| Formula | Symmetry | Case | Functional | Remark | Result | expt. |
|---|---|---|---|---|---|---|
| IrGe<sub>2</sub> | P6/mmm | - | HSE06 | doubtful | average band velocity magnitude at E<sub>F</sub> 6.816 10⁵ m/s | - |
| Ba<sub>2</sub>PdCuP<sub>2</sub> | Amm2 | - | r2SCAN+SOC | - | mean atomic volume 24 Å3/atom | - |
| Mg<sub>2</sub>Zn<sub>3</sub>Al | R-3m | -1.6% (0001) biaxial strain | N12 | - | electronic density of states near the Fermi level (within about 0.2 eV) 0.324 states/eV per atom; average of the two in-plane principal stresses (tension taken as positive) -1.650 GPa | - |
| Na2TaBiO6 | R3 | at 4 GPa | r2SCAN | - | unit-cell edge length a 5.525 Å; c-axis length 13.67 Å; ρ<sub>calc</sub> 7.329 g/cm3; average nearest-neighbour interatomic distance 2.040 Å; shortest O nearest-neighbour distance 1.954 Å; distance from O to its farthest first-shell neighbor 2.290 Å | - |
| Nb<sub>2</sub>MoAu<sub>2</sub> | I4/mmm | - | PBEsol | - | compression modulus 214 GPa | - |
| InAl<sub>3</sub>As<sub>2</sub>P<sub>2</sub> | P3m1 | - | PET-OMat-S (machine-learned potential) | - | mean atomic volume 24 Å3/atom | - |
| MgLu<sub>2</sub>HfO<sub>6</sub> | R-3 | - | r2SCAN | - | minimum optical phonon frequency ω<sub>min</sub> at the Γ point (imaginary modes negative) 110.8 cm-1 | - |
| ScHf<sub>2</sub>Cu<sub>3</sub> | P4/mmm | - | HISS | - | mean atomic volume 17 Å3/atom | - |
| K<sub>4</sub>H<sub>2</sub>ClBr | P2/m | (001)-plane biaxial strain: +3%, cell clamped out of plane | HSE06 | - | average nearest-neighbour interatomic distance 3.073 Å; shortest K nearest-neighbour distance 3.010 Å; distance from K to its farthest first-shell neighbor 3.263 Å | - |
| CdZn<sub>3</sub>Se<sub>4</sub> | P-4m2 | +1.5% (110) biaxial strain | DD-r2SCANH | - | computed E<sub>g</sub> (direct) 2.237 eV | CdZn3Se4 (alloy, F-43m): band gap = 2.46 eV (film, 15 K, photoluminescence) |
| Mg<sub>2</sub>Hg<sub>4</sub>Se<sub>3</sub>S<sub>3</sub> | P1 | - | r2SCAN | - | hole eff. mass (directional harmonic avg.) 0.226 m_e; highest Gamma-point phonon wavenumber of the calculated cell 342.3 cm-1; E<sub>mix</sub> (ref. MgHg<sub>2</sub>S<sub>3</sub> and MgHg<sub>2</sub>Se<sub>3</sub>, both Imm2) -3.555 meV/atom | - |
| VIr<sub>2</sub>Rh | P4/mmm | +2% (110) biaxial strain | optB88-vdW | without LO-TO splitting | highest-frequency Γ mode without LO–TO splitting 195 cm-1 | - |